{"compound": "MgO2Zn", "space_group": "P3m1", "method": "hybrid DFT (HSE06)", "computed smallest direct gap [eV]": 3.141, "experimental value": "MgO2Zn (alloy, P63mc): band gap = 4.5 eV (film)"}
{"compound": "A-type yttrium oxide", "space_group": "P-3m1", "method": "hybrid DFT (HSE06)", "computed smallest direct gap [eV]": 5.836, "experimental value": "Y2O3 (Ia-3): band gap = 5.6 eV (approximate value)"}
{"compound": "Li4O10SiSnTi2", "space_group": "P-4m2", "method": "DFT (r2SCAN)", "computed smallest direct gap [eV]": 4.063}
{"compound": "Al5GaN6", "space_group": "R3", "system": "on the lattice of InAl5N6", "method": "DFT (PBEsol)", "computed smallest direct gap [eV]": 3.245}
{"compound": "Al2GaInSb4", "space_group": "P-4m2", "method": "GW (G₀W₀@PBE)", "computed smallest direct gap [eV]": 0.841}
{"compound": "CdMgO3Zn", "space_group": "Cm", "system": "+3% biaxial strain in the (001) plane, other dimensions held", "method": "DFT (LDA)", "computed smallest direct gap [eV]": 0.572}
{"compound": "beta-sodium disulfide", "system": "-1.5% biaxial strain in the (11-20) plane", "method": "HSE06@PBE", "computed smallest direct gap [eV]": 2.368}
{"compound": "Li2NbO6Ta", "space_group": "Fm-3m", "system": "at 5 GPa", "method": "mBJ", "computed smallest direct gap [eV]": 3.113}
{"compound": "aluminum phosphate tridymite", "space_group": "P63mc", "system": "-2.4% biaxial strain in the (0001) plane", "method": "HSE06@PBE", "computed smallest direct gap [eV]": 7.009}
{"compound": "F2H4N2Sn", "space_group": "C2/m", "system": "+2.25% shear strain between [001] and [010]", "method": "GLLB-SC", "computed smallest direct gap [eV]": 5.442}
{"compound": "zirconium silicate", "space_group": "Pmn21", "method": "DFT (PBEsol)", "computed smallest direct gap [eV]": 2.507}
{"compound": "CaZrCSe", "space_group": "P3m1", "method": "HSE06@PBE", "computed smallest direct gap [eV]": 2.068}
{"compound": "S3SeSn2", "system": "2D form", "method": "DFT (PBEsol)", "computed smallest direct gap [eV]": 1.125}
{"compound": "AlInP2", "space_group": "P-4m2", "method": "PBEsol+D3(BJ)", "computed smallest direct gap [eV]": 1.508, "experimental value": "In0.5Al0.5P (zincblende random alloy, F-43m): smallest direct gap = 2.6 eV (film, low-temperature optical absorption)"}
{"compound": "SrZrO2Se", "space_group": "P4/mmm", "method": "GW (G₀W₀@LDA)", "computed smallest direct gap [eV]": 3.404}
{"compound": "TaNbSb2O10", "space_group": "Pm", "method": "DFT (r2SCAN)", "computed smallest direct gap [eV]": 2.220}
{"compound": "Zn2GaAl3O8", "space_group": "Cm", "method": "HSE06@PBE", "computed smallest direct gap [eV]": 4.276}
{"compound": "AlGaIn2O6", "space_group": "Cm", "system": "-4.5% biaxial strain in the (100) plane, other dimensions held", "method": "HSE06@PBE", "computed smallest direct gap [eV]": 4.309}
{"compound": "Si2N2O", "space_group": "Cmc21", "system": "+1% biaxial strain in the (001) plane, other dimensions held", "method": "PBE+D3(BJ)", "computed smallest direct gap [eV]": 4.758}
{"compound": "lutetium niobate", "space_group": "P-4m2", "system": "at 12 GPa", "method": "HSE06@PBE", "computed smallest direct gap [eV]": 4.506}
{"compound": "Cl7Ga4", "space_group": "R-3m", "method": "DFT (PBEsol)", "computed smallest direct gap [eV]": 2.988}
{"compound": "cotunnite-type magnesium hydride", "method": "HSE06@PBE", "computed smallest direct gap [eV]": 4.392}
{"compound": "Cd3MgSe4", "space_group": "Amm2", "system": "on the lattice of MgCd3S4", "method": "HSE06@PBE", "computed smallest direct gap [eV]": 2.083}
{"compound": "Hf2KO6Sc", "space_group": "Amm2", "system": "at 10 GPa", "method": "DFT (r2SCAN)", "computed smallest direct gap [eV]": 4.234}
{"compound": "NaH", "space_group": "Fm-3m", "method": "HSE06@PBE", "computed smallest direct gap [eV]": 5.816}
{"compound": "Pb2HfSnO6", "space_group": "P4/mmm", "method": "AM05", "computed smallest direct gap [eV]": 2.324}
{"compound": "PZT 50/50", "space_group": "P4/mmm", "system": "at 6 GPa", "method": "hybrid DFT (HSE06)", "computed smallest direct gap [eV]": 2.821}
{"compound": "Ba2O6PbZr", "space_group": "P4/mmm", "system": "at 8 GPa", "method": "r2SCANh", "computed smallest direct gap [eV]": 3.567}
{"compound": "AlGa2P3", "space_group": "I-4m2", "system": "at 8 GPa", "method": "GW (G₀W₀@PBE)", "computed smallest direct gap [eV]": 2.417}
{"compound": "GaAl2P3", "space_group": "P3m1", "system": "-1.6% biaxial strain in the (0001) plane", "method": "DFT (LDA)", "computed smallest direct gap [eV]": 2.234}
{"compound": "Cl4CsSc", "space_group": "P42/nmc", "system": "-1% biaxial strain in the (001) plane", "method": "DFT (PBEsol)", "computed smallest direct gap [eV]": 4.551}
{"compound": "beta-quartz silica", "method": "DFT (r2SCAN)", "computed smallest direct gap [eV]": 6.466, "experimental value": "SiO2 (P42/mnm): optical gap = 8.75 eV (single crystal, 290 K, optical absorption threshold)"}